Simulation summary

Formula & Space group & System & Functional & Remark & Result & lab value \\
\hline
tetragonal AlNi$_{2}$ & I4/mcm, tetragonal & pressure: 8 GPa & HSE & - & volume 11.4 Å³/atom & - \\
ZnGa2STeSe2 & P1 & - & HSE & doubtful: it includes the strain energy of another functional's geometry & enthalpy of mixing ΔH$_{mix}$ from the P1 end members ZnGa$_{2}$SSe$_{3}$ and ZnGa$_{2}$STe$_{3}$ 7.419 meV per atom & - \\
hexagonal Al$_{2}$NiPtTi$_{2}$ & P$\bar{6}$m2, hexagonal & - & HSE03 & - & density of electronic states g(E) within roughly 0.2 eV on either side of the Fermi level 0.594 states/eV per atom & - \\
ZrFeIrIn & F-43m & on the lattice of TiFeIrIn & DFT-LDA & - & density of electronic states g(E) within roughly 0.2 eV on either side of the Fermi level 0.212 states/eV per atom; average Fermi velocity 2.702 10⁵ m/s; maximum atom-resolved spin moment 0.000 μB & - \\
monoclinic NbHfCa$_{2}$Sb$_{4}$ & P2/m, monoclinic & - & MACE-MPA-0 (machine-learned potential) & - & formation energy -0.57 eV/atom & - \\
Rb & Im-3m & - & r²SCAN & - & length of lattice vector a 5.740 angstrom; ρ$_{calc}$ 1.500 g cm⁻³; mean nearest-neighbor separation 4.971 angstrom; shortest interatomic distance involving Rb 4.971 angstrom & a = 5.705 Å (bcc, 293 K), density = 1.53 g/cm³ (bc cubic, 293 K) \\
orthorhombic SnPb$_{2}$S$_{3}$ & Immm, orthorhombic & - & HSE & - & longest center-to-vertex distance in the Pb coordination polyhedron 2.999 angstrom & - \\
Pb6SeSTe4 & C2/m & - & HSE & - & mean nearest-neighbour (NN) distance of selenium for a coordination number of 6 3.103 angstrom; mean nearest-neighbour (NN) distance of sulfur for a coordination number of 6 3.042 angstrom & - \\
monoclinic TiCs$_{2}$F$_{4}$Cl$_{2}$ & C2/m, monoclinic & (001) biaxial strain, ε = -0.8% & GGA-PBEsol & - & b-axis length 6.797 angstrom; mean nearest-neighbor separation 2.242 angstrom; d$_{min}$(F–first shell) 1.855 angstrom; longest center-to-vertex distance in the F coordination polyhedron 1.855 angstrom & - \\
cubic In$_{2}$Pt & Fm$\bar{3}$m, cubic & (111) biaxial strain, ε = +1.2% & DFT-LDA & - & volume 21.3 Å³/atom & unstrained In2Pt (Fm-3m): volume = 21.48 Å³/atom (diffraction) \\
tetragonal SnZrY & P4/nmm, tetragonal & - & GGA-PBEsol & - & minimum optical phonon frequency ω$_{min}$ at the Γ point (imaginary modes negative) 78.45 cm-1 & - \\
orthorhombic CuPSe & Pnma, orthorhombic & - & PET-OMAD-S (machine-learned potential) & - & B$_{0}$ 79 GPa & - \\